First-principles data

- Li2AuAlAs2 [Pna21]: HSE06 computed minimum direct energy gap 1.21 eV, volumetric mass density 5.94 g cm⁻³, formation energy with respect to competing phases 48 meV/atom
- monoclinic As2Te2Se [P21/c, monoclinic]: HSE06 computed minimum direct energy gap 1.04 eV
- rhombohedral YCo4Sn3Sb9 [R3, rhombohedral]: HSE06 computed minimum direct energy gap 0.54 eV
- ZrSe3 [P21/m]: r2SCAN+rVV10 computed minimum direct energy gap 0.90 eV
- tetragonal ZnAl2SnN4 [P-42m, tetragonal]: r2SCAN computed minimum direct energy gap 1.96 eV
- tetragonal ordered Sn0.5Ge0.5O2 [I41/a, tetragonal]: HSE06 computed minimum direct energy gap 3.13 eV
- Ga4Ge2As4H5BrCl4 [P3m1]: HSE06 computed minimum direct energy gap 1.37 eV, computed SOC-corrected band gap 1.25 eV
- monoclinic Ca2InGa2Si3O12F [P21/m, monoclinic]: HSE06 computed minimum direct energy gap 5.59 eV
- rhombohedral LaBi3Ge3Se9S3 [R3c, rhombohedral]: HSE06 computed minimum direct energy gap 2.25 eV
- orthorhombic Na2Cu2SeS [Pmmn, orthorhombic]: HSE06 computed minimum direct energy gap 1.40 eV, computed SOC-corrected band gap 1.39 eV
- CuBe2BS4 [I-4]: HSEsol computed minimum direct energy gap 2.95 eV, volumetric mass density 3.27 g cm⁻³, formation energy with respect to competing phases 40 meV/atom
- cubic K2TlSb [Fm-3m, cubic]: HSE06 computed minimum direct energy gap 1.19 eV
- trigonal NiPtS2Br2 [P-3m1, trigonal]: HSE06 computed minimum direct energy gap 2.52 eV
- orthorhombic CaMgMn2O4 [Pmmn, orthorhombic]: r2SCAN computed minimum direct energy gap 1.59 eV
- Cd4SeS3 [R3m]: HSE06 computed minimum direct energy gap 1.71 eV
- Nd3Mg2Sb3O14 [R-3m]: HSE06 (remark: 4f levels left out) computed minimum direct energy gap 4.72 eV
- monoclinic Sr3CaB8O16 [P2, monoclinic]: HSE06 computed minimum direct energy gap 7.02 eV
- orthorhombic Ag2ZnSiTe4 [Pmn21, orthorhombic]: HSE06 computed minimum direct energy gap 1.08 eV
- tetragonal SrSnAs2 [I-42d, tetragonal]: HSE06+D3 computed minimum direct energy gap 0.86 eV, computed SOC-corrected band gap 0.85 eV, volumetric mass density 5.26 g cm⁻³, formation energy with respect to competing phases 125 meV/atom
- trigonal CuSbTe2 [P3m1, trigonal]: HSE06 computed minimum direct energy gap 0.86 eV
- orthorhombic Tl2Hg2ZnS4 [Ibam, orthorhombic]: HSE06 computed minimum direct energy gap 1.69 eV
- monoclinic Tl3Sc3Te2Se4 [C2/m, monoclinic]: HSE06 computed minimum direct energy gap 1.33 eV
- Ruddlesden-Popper Ba2SnO4: HSE06 computed minimum direct energy gap 4.80 eV
- Tl2Hg4AlCl9 [P1]: HSEsol computed minimum direct energy gap 4.16 eV, computed SOC-corrected band gap 4.08 eV, volumetric mass density 5.25 g cm⁻³, formation energy with respect to competing phases 30 meV/atom
- hexagonal Na3Te2I [P63/mmc, hexagonal]: HSE06 computed minimum direct energy gap 1.49 eV
- rhombohedral PtS2 [R-3m, rhombohedral]: HSE06+D3 computed minimum direct energy gap 1.92 eV, computed SOC-corrected band gap 1.50 eV, volumetric mass density 7.68 g cm⁻³, formation energy with respect to competing phases 29 meV/atom; vs experiment: PtS2 (P-3m1): band gap = 0.95 eV, density = 7.66 g/cm³ (298 K)
- monoclinic GeSiS3 [P21/c, monoclinic]: HSE06 computed minimum direct energy gap 2.89 eV, computed SOC-corrected band gap 2.88 eV
- orthorhombic KAl2GeAs [Pnma, orthorhombic]: HSE06 computed minimum direct energy gap 0.41 eV
- hexagonal Al5C3N [P63/mmc, hexagonal]: HSE06 computed minimum direct energy gap 3.07 eV
- tetragonal GaIrTeO6 [P42nm, tetragonal]: HSE06 computed minimum direct energy gap 1.44 eV, volumetric mass density 8.39 g cm⁻³, formation energy with respect to competing phases 31 meV/atom
- KInSe2 [Pbca]: HSE06 computed minimum direct energy gap 2.47 eV; vs experiment: KInSe2 (C2/c): optical gap = 2.71 eV (at an unstated temperature, from a Tauc plot of absorption, on a film)
- orthorhombic CsDySb2Te5 [Pnma, orthorhombic]: HSE06 (remark: 4f levels left out) computed minimum direct energy gap 0.92 eV